DFT results

Calculations on W2CoNi2Si4 (P3m1, No. 156) with hybrid DFT (HSE06) yield a density of states within about 0.2 eV of the Fermi level of 0.215 states/eV per atom.
Calculations on Bi3Se4 (R-3m, No. 166) ((0001) biaxial strain, ε∥ = -3%, ε⊥ = 0) with mBEEF yield a calculated band gap of 0.00 eV.
Calculations on BaBiO3 (Pm-3m, No. 221) with HSE12 (remark: doubtful: the cells may differ in a second way, such as a distortion that only some of them made, so their differences needn't come from the stated change) yield a density of states within about 0.4 eV of the Fermi level of 0.120 states/eV per atom.
Calculations on Ca2ZnTe3 (Immm, No. 71) with DFT (r2SCAN) yield an energy of formation of -1.27 eV per atom.
With PET-OMat-S (machine-learned potential), we obtain for Cu2MnSiSSe3 (Cm, No. 8) a volume of 21.1 Å³ per atom.
With M11, we obtain for Pb3ZnSSe3 (Amm2, No. 38) (P = 2 GPa) a calculated band gap of 4.98 eV.
Calculations on UNi2P2 (I4/mmm, No. 139) (+2.25% [110] uniaxial strain) with rev-vdW-DF2 (remark: doubtful: the average over energy may be far from the value at the Fermi level itself, and can even change the other way) yield a density of states within about 0.2 eV of the Fermi level of 1.289 states/eV per atom.
When UMn2Ge2 (I4/mmm) is measured, the net moment is 1.2 μB/atom (roughly, at a low temperature, by pulsed-field magnetisation, on a single crystal). Calculations on UMn2Ge2 (I4/mmm, No. 139) with DFT (r2SCAN) yield a net moment of 2.04 μB per atom.
With TM, we obtain for Al3N2As (I-4m2, No. 119) a density of states within about 0.2 eV of the Fermi level of 0.074 states/eV per atom.
Calculations on MgCdZn2S4 (I-42m, No. 121) (under biaxial strain of +0.75% in the (001) plane) with DFT (r2SCAN) yield a mean electron mass of 0.21 electron masses.
Calculations on CaSeO3 (P21/c, No. 14) (under biaxial strain of -0.75% in the (010) plane) with DFT (r2SCAN) yield a volume of 14.1 Å³ per atom.
Calculations on ZnMn2CrO6 (R3, No. 146) (under biaxial strain of +1.5% in the (0001) plane) with vdW-DF-cx yield a net moment of 0.40 μB per atom.
In experiments on N2 (Pa-3), the optical gap is 8.5 eV (film, 6 K, VUV absorption). With PBEsol+D3(BJ), we obtain for N (C2/m, No. 12) (P = 1.5 GPa) a calculated smallest direct gap of 7.170 eV.
Calculations on Na5AgAs2S8 (Pm) (+1.5% uniaxial strain along [010]) with r2SCAN+D3(BJ) yield a calculated smallest direct gap of 2.075 eV.
With TASK, we obtain for UCo4Sn (F-43m, No. 216) a calculated band gap of 0.00 eV.
Calculations on Sc5GaN6 (C2/m, No. 12) (under biaxial strain of +2% in the (001) plane) with MS1 (remark: doubtful) yield a mean electron mass of 0.34 electron masses.
Calculations on ZrIr8 (I4/mmm, No. 139) with DFT (r2SCAN) yield an energy of formation of -0.26 eV per atom.
Calculations on AgAlPbSe4 (I-4, No. 82) with SCAN (remark: doubtful: it includes the strain energy of another functional's geometry) yield an energy of formation of -0.45 eV per atom.
With optB88-vdW, we obtain for marcasite FeS2 (Pnnm) (-1.2% uniaxial strain along [010]) a hole mass (harmonic mean over directions) of 0.738 m_e.
Calculations on MgBeMn2Te4 (Cm) (+4.5% uniaxial strain along [010]) with r2SCAN50 yield a largest spin moment on one atom of 4.663 μB.
With revTPSS, we obtain for Ga4Sb3As7 (R3, No. 146) (at the lattice parameters of Ga4Al3As7) a density of states within about 0.4 eV of the Fermi level of 0.366 states/eV per atom.
With SCAN, we obtain for Rb3ClBr2 (P-3m1) a calculated band gap of 4.96 eV.
Calculations on Ni2CoAl3 (P3m1, No. 156) with WC yield a net moment of 0.24 μB per atom.
Calculations on Ta3Ir4Ag (P4/mmm, No. 123) with SOGGA yield a volume of 15.5 Å³ per atom.